DFT results

r2SCAN gives ordered Ta2In0.5Ga0.5 (C2/m, No. 12) ((001) plane strained biaxially by +1%) a density of states within about 0.2 eV of the Fermi energy of 0.811 states/eV per atom, an elastic strain energy of 1.915 meV atom⁻¹ and a direction-averaged in-plane stress σip (positive for tension) of 1.499 GPa.
SOGGA predicts that sodium hexafluoroiridate(IV) (P-31m, No. 162) (external pressure of 5 GPa) has a density of states within about 0.2 eV of the Fermi energy of 0.817 states/eV per atom, a spin polarization around the Fermi energy of -97.76 % and a maximum spin magnetic moment on a single atom of 0.690 μ_B.
WC gives B2 TiRu (under uniaxial strain of -1% in the [111] direction) a density of states within about 0.2 eV of the Fermi energy of 0.265 states/eV per atom, a mean Fermi speed of 6.720 10⁵ m/s, an elastic strain energy of 1.093 meV atom⁻¹ and a tension-positive uniaxial stress of -2.497 GPa.
BEEF-vdW gives Ir1 Ta1 Ti2 (P4/mmm, No. 123) a density of states within about 0.2 eV of the Fermi energy of 0.915 states/eV per atom, a mean Fermi speed of 3.541 10⁵ m/s and a total-energy difference E − E_Ama2 of 45.21 meV atom⁻¹.
PBEsol gives Cd1 Cu1 Hf1 (P-62m, No. 189) (constrained to the HfCuZn lattice) a density of states within about 0.2 eV of the Fermi energy of 0.656 states/eV per atom.
r2SCAN+D3(BJ)-ATM predicts that Mg2Sc6O (Fm-3m) has a density of states within about 0.2 eV of the Fermi energy of 0.924 states/eV per atom.
PBEsol gives As2 Co2 Y1 (I4/mmm, No. 139) a density of states within about 0.2 eV of the Fermi energy of 0.475 states/eV per atom, a spin polarization around the Fermi energy of -10.54 %, a maximum spin magnetic moment on a single atom of 0.700 μ_B, a magneto-crystalline anisotropy energy per atom (positive values indicate an easy axis) of 0.080 meV atom⁻¹, a MCA energy density (+ easy axis, − easy plane) of 0.841 MJ/m³ and an orbital part of the moment on the most strongly magnetic element of 0.044 μ_B.
LAK gives Co1 Pt1 (P-3m1, No. 164) a density of states within about 0.2 eV of the Fermi energy of 0.679 states/eV per atom, a mean Fermi speed of 4.823 10⁵ m/s, a spin polarization around the Fermi energy of -47.22 % and a maximum spin magnetic moment on a single atom of 2.150 μ_B. Experimentally, Co1 Pt1 (P4/mmm) has an ordered moment of 1.7 μB (for Co, on a powder).
SOGGA gives Nb6MoPd (I4/mmm) (-1.5% biaxial strain in the (110) plane, other dimensions held) a density of states within about 0.2 eV of the Fermi energy of 0.761 states/eV per atom.
r2SCAN predicts that CoRu (R-3m) (at 9 GPa) has a density of states within about 0.2 eV of the Fermi energy of 1.259 states/eV per atom and a mean Fermi speed of 4.304 10⁵ m/s.
PBEsol gives Al1 Ta5 (C2/m, No. 12) a density of states within about 0.2 eV of the Fermi energy of 0.809 states/eV per atom.
r2SCAN-L gives rhodium a density of states within about 0.2 eV of the Fermi energy of 1.340 states/eV per atom and a mean Fermi speed of 6.006 10⁵ m/s.
r2SCAN predicts that C15 NbCo2 (Fd-3m) has a density of states within about 0.2 eV of the Fermi energy of 1.475 states/eV per atom, a Voigt–Reuss–Hill shear modulus of 129.2 GPa, a VRH Young's modulus of 331.7 GPa, a c11 of 401.0 GPa, a c12 of 182.5 GPa and a c44 of 144.6 GPa. In the lab, NbCo2 (Fd-3m) shows a Young's modulus of 290 GPa (nanoindentation).
HSE06 predicts that Ge2 Y1 (I41/amd, No. 141) has a density of states within about 0.2 eV of the Fermi energy of 0.290 states/eV per atom.
r2SCAN gives Ag1 La2 Sc1 (I4/mmm, No. 139) a density of states within about 0.2 eV of the Fermi energy of 1.068 states/eV per atom.
HISS predicts that Hf2CAs (P63/mmc) (-2% biaxial strain in the (0001) plane) has a density of states within about 0.2 eV of the Fermi energy of 0.365 states/eV per atom, an elastic strain energy of 12.72 meV atom⁻¹ and a direction-averaged in-plane stress σip (positive for tension) of -6.949 GPa.
rSCAN gives CrVO4 (Cmmm) (remark: doubtful) a density of states within about 0.2 eV of the Fermi energy of 0.319 states/eV per atom, a spin polarization around the Fermi energy of 99.99 % and a maximum spin magnetic moment on a single atom of 2.538 μ_B. In the lab, CrVO4 (CrVO4 type, Cmcm) shows an ordered moment of 2.1 μB (for Cr, neutron diffraction).
BLYP gives Ba1 Ir1 K2 O5 (Immm, No. 71) (external pressure of 2 GPa) a density of states within about 0.2 eV of the Fermi energy of 0.698 states/eV per atom.
AM05 gives GaAlSb2 (Cm) (remark: doubtful: it relaxed to a cell whose proportions differ from the given one's by over 8%) a density of states within about 0.2 eV of the Fermi energy of 0.349 states/eV per atom and a mean Fermi speed of 9.935 10⁵ m/s.
PBEsol predicts that Ca1 Cr1 O6 Sn1 Sr1 (F-43m, No. 216) has a density of states within about 0.2 eV of the Fermi energy of 0.416 states/eV per atom, a spin polarization around the Fermi energy of 100 % and a maximum spin magnetic moment on a single atom of 1.890 μ_B.
MS-B86bl gives MnTe2 (P63mc) (on the lattice of TiTe2) a density of states within about 0.2 eV of the Fermi energy of 0.423 states/eV per atom, a spin polarization around the Fermi energy of 77.75 % and a maximum spin magnetic moment on a single atom of 3.461 μ_B. Experiment gives unstrained MnTe2 (cubic, Pa-3) an ordered moment of 5 μB (for Mn, 4.2 K).
WC predicts that Mo4 Ti3 (I4/mmm, No. 139) has a density of states within about 0.2 eV of the Fermi energy of 1.083 states/eV per atom.
PBEsol predicts that Ti3Mo5 (P4/mmm) (-2.4% biaxial strain in the (110) plane) has a density of states within about 0.2 eV of the Fermi energy of 1.004 states/eV per atom, an elastic strain energy of 15.35 meV atom⁻¹ and a direction-averaged in-plane stress σip (positive for tension) of -6.797 GPa.
PBEsol predicts that Pt3 Si1 (C2/m, No. 12) has a density of states within about 0.2 eV of the Fermi energy of 0.214 states/eV per atom.